First-principles data

Task: estimate the PBEsol result for a neutral H interstitial in IrCuAl4 (R-3m) (24-atom cell, from the pure elements) (remark: doubtful: it includes the strain energy of another functional's geometry).
Answer: formation energy E_f 0.23 eV

Task: estimate the MACE-MPA-0+D3(BJ) (machine-learned potential) result for InGaO₃ (R3̄).
Answer: ΔEf -1.92 eV/atom

Task: estimate the optB88-vdW result for Ge2BiSb3Te2Se6 (Cm) (remark: doubtful: it includes the strain energy of another functional's geometry).
Answer: excess enthalpy over a mechanical mixture of Cm Ge₂BiSb₃Te₈ and Cm Ge₂BiSb₃Se₈ -0.432 meV per atom

Task: estimate the PBEsol result for carbon replacing nitrogen (site 1 of 6) in HfZrN₂ (Pm) (1 in 12).
Answer: substitution energy 1.51 eV

Q: What does HSEsol give for the (11-20) surface of delafossite AgInO2 (R-3m) (6.6 Å film)?
A: The computed E_gap is 1.75 eV.
When AgInO2 (R-3m) is measured, the optical gap is 2.1 eV (from a Tauc plot, at an unstated temperature, by diffuse reflectance, on a powder).

Q: What does r2SCAN give for a neutral Cd vacancy in CdHgTe2 (P3m1) (36-atom cell, from the pure elements)?
A: The formation energy E_f is 2.51 eV.

Q: What does PBE give for the (010) surface of M'-type YTaO₄ (5.5 Å film)?
A: The computed smallest direct gap is 4.755 eV.
Experiment gives bulk YTaO4 (C2/c) a band gap of 5.0 eV (transmittance).

Task: estimate the PBE result for TaVSe₈ (P422).
Answer: ΔEf -0.45 eV/atom

Task: estimate the PBE result for CrPtTe₄ (P3̄m1).
Answer: magnetic moment per atom 0.46 μB per atom

Task: estimate the optB88-vdW result for RbAgB₂F₈ (Amm2) (remark: doubtful).
Answer: directional harmonic mean hole mass ⟨1/mh*⟩⁻¹ 5.722 m_e

Task: estimate the PBEsol result for the (100) surface of BaSrHf2O6 (I-42m) (8.7 Å film).
Answer: computed smallest direct gap 3.663 eV

Task: estimate the PBE result for the (100) surface of MnP-type NiSi (Pnma) (7.8 Å film).
Answer: mean NN distance 2.285 Å, extent of the slab's atomic coordinates along the surface normal 6.856 Å and shortest nearest-neighbor distance 2.247 Å

Task: estimate the PBEsol result for MoO₃ (P4/nmm).
Answer: Γ-point frequency of the computational cell's topmost phonon branch 966.9 cm-1

Task: estimate the PBE result for YNbO4 (P2/c).
Answer: directional harmonic mean hole mass ⟨1/mh*⟩⁻¹ 1.775 m_e

Q: What does PBE give for a sheet of 2H-WSSe (P63mc) (2 layers) (remark: doubtful)?
A: The ionization potential (IP) is 4.25 eV.

Q: What does PBE+D3(BJ) give for Tl₆Al₅GaS₃Se₉ (P31m)?
A: The ΔEf is -0.37 eV/atom.

Q: What does PBE give for the (11-20) surface of EuGe2 (P6/mmm) (8.8 Å film)?
A: The surface energy γ is 0.52 J m-2.

Q: What does r2SCAN give for a (010) film of TiMo (about 12 Å thick ({110} on the underlying cubic axes), with Ni for the outermost Ti)?
A: The D(E) averaged from about 0.2 eV below to about 0.2 eV above EF is 0.968 states/eV per atom, the spin polarization around the Fermi energy is 7.43 % and the largest local magnetic moment (spin contribution) is 0.579 μB.

Q: What does PBEsol give for the (001) surface of ScGaO₃ (Pnma) (10.0 Å film)?
A: The surface energy γ is 1.57 J m-2.

Task: estimate the PBEsol result for the (100) surface of In₄GaSb₅ (Imm2) (6.8 Å film).
Answer: surface energy γ 0.48 J m-2

Q: What does WC give for SnPtSe4 (P2/m) (remark: doubtful)?
A: The D(E) averaged from about 0.2 eV below to about 0.2 eV above EF is 0.093 states/eV per atom.

Task: estimate the MACE-MPA-0 (machine-learned potential) result for Pb₆SeTe₅ (P3̄m1).
Answer: bulk modulus 39 GPa

Task: estimate the PBEsol result for epsilon-Ti₂N (P4₂/mnm).
Answer: atomic volume 12.0 Å³/atom
Experimentally, it has a volume of 12.37 Å³/atom (diffraction).

Task: estimate the rev-vdW-DF2 result for GeSb₂SeTe₃ (R3m) (remark: doubtful: the gap is so narrow that the bands may be inverted).
Answer: conduction-band effective mass 0.13 m_e

Q: What does PBE give for a neutral oxygen vacancy (next to 3 Ge) in SnGeO₄ (Pmn2₁) (24-atom cell)?
A: The computed energy separation between the highest filled and lowest empty states is 0.130 eV.

Q: What does LDA give for CaSiGe (R3m) (remark: doubtful: it includes the strain energy of another functional's geometry)?
A: The ΔEf is -0.48 eV/atom.

Task: estimate the PBE result for the (001) surface of HfTiO4 (P2/c) (7.6 Å film).
Answer: ionization potential (IP) 6.01 eV

Q: What does rev-vdW-DF2 give for Mn₂P₂S₃Te₃ (Cm)?
A: The mean interlayer spacing ⟨d⟩ is 6.684 Å.

Task: estimate the PET-MAD-S 1.6 (machine-learned potential) result for Ta₂MoSi₆ (C222).
Answer: atomic volume 13.9 Å³/atom

Task: estimate the HSE06 result for the (001) surface of rock-salt CsCl (7.1 Å film).
Answer: computed smallest direct gap 5.718 eV
When bulk CsCl (Pm-3m) is measured, the band gap is 8.3 eV.

Q: What does r2SCAN give for the (010) surface of PtGeO₃ (Cc) (11.7 Å film)?
A: The electron affinity is 5.31 eV.

Q: What does PBE give for NbWGe₂Si₂ (Amm2)?
A: The ΔEf is -0.24 eV/atom.